Calculated properties

MnFe2Ni2 (space group I4mm), +1% uniaxial strain along [001]
functional: PBE
remark: doubtful
net magnetic moment: 0.66 μB per atom

rhombohedral CrNbN2 (space group #166)
functional: PBE
net magnetic moment: 0.46 μB per atom

NiPt (space group P-6m2), +2.4% uniaxial strain along [0001]
functional: vdW-DF-C09
net magnetic moment: 0.52 μB per atom
lab value: unstrained Ni0.5Pt0.5 (alloy, Fm-3m): saturation moment per atom 0.22 μB (average moment per atom)

VNbS2Se2 (space group P-6m2), at 1.5 GPa
functional: PBE+D3(BJ)
net magnetic moment: 0.16 μB per atom

cubic K2ReBr6 (space group Fm-3m), -2% biaxial strain in the (111) plane
functional: PBE
remark: not the ground state
net magnetic moment: 0.33 μB per atom

tetragonal LiPbTiH6 (space group #119)
functional: PBE
net magnetic moment: 0.07 μB per atom

CsKCr2F8 (space group P4/nmm)
functional: r²SCAN
net magnetic moment: 0.00 μB per atom

tetragonal MnFePdNi9 (space group #99)
functional: SCAN
net magnetic moment: 1.09 μB per atom